Calculated properties

crystal; space group; method; E_f [eV atom⁻¹]; measured
Ca2CoO4; P21/c; r2SCAN+U; -2.29; -
C20H13I; R-3; r2SCAN+rVV10; 0.05; -
Ru2AlGe; P4/mmm; r2SCAN; -0.50; -
BiMgF5; P21/c; r2SCAN; -3.07; -
KNbO3 (potassium niobate); P4mm; r2SCAN; -2.78; KNbO3 (orthorhombic perovskite, Amm2): formation enthalpy -1336 kJ/mol (powder, 298 K, oxide melt solution calorimetry with thermochemical cycle)
La3GeSe2; Immm; r2SCAN+rVV10; -1.93; -
ThH2Cl2; R-3m; r2SCAN+rVV10; -1.55; -
ZnGaSb2; I-42d; r2SCAN+rVV10; -0.05; -
Mn3NiAl4; P4/mmm; r2SCAN; -0.41; -
Fe2Pd6B; Fm-3m; r2SCAN; -0.17; -
Ba3MnN4; Pbca; r2SCAN; -0.85; -
C17H13F4NOS; P-1; r2SCAN+rVV10; -0.33; -
BaAu2GaSn; P4/nmm; r2SCAN; -0.63; -
NbFeRuZn; I-4m2; r2SCAN; -0.11; -
Ba2Zn4Sn3Ge; P-4m2; r2SCAN; -0.44; -
Zr2CrZn; P4/mmm; r2SCAN; -0.06; -
Cs2CaPuI6; Fm-3m; r2SCAN+rVV10; -1.66; -
Pd9Ga2Bi; P4/mmm; r2SCAN; -0.39; -
BaMg4Ag2; R-3m; r2SCAN; -0.15; -
Ba2NiRuO6; Fm-3m; r2SCAN+U; -2.07; -
hexagonal Laves phase MgCo2; -; r2SCAN; 0.02; -
Ti12ZnAl3; P4/mmm; r2SCAN; -0.23; -
CoNi2; C2/m; r2SCAN; 0.00; -
SrNi6P2; Cmmm; r2SCAN; -0.46; -
Ra2NiNpO6; Fm-3m; r2SCAN+U; -2.88; -
Sc2Ni3Ge4; Cmce; r2SCAN; -0.60; -
Ca3Ti2O7; Imm2; r2SCAN; -3.37; Ca3Ti2O7 (Cmc21): formation enthalpy -3999.1 kJ/mol (298 K)
SrPd2SnSi; P4/nmm; r2SCAN; -0.76; -
Ho2In; P63/mmc; r2SCAN; -0.48; -
Y2FeCo2; Immm; r2SCAN; -0.08; -
Sc3ZrNi2; Pmc21; r2SCAN; -0.33; -
ScNiSn3; Cmmm; r2SCAN; -0.27; -